Simulation summary

HSE06 run on Ga2Zn2N2SO in Pm finished: cell volume per atom = 13.5 Å³/atom
HSE06 run on FeSbS in P21/c finished: cell volume per atom = 16.1 Å³/atom [experiment: volume 16.63 Å³/atom (diffraction)]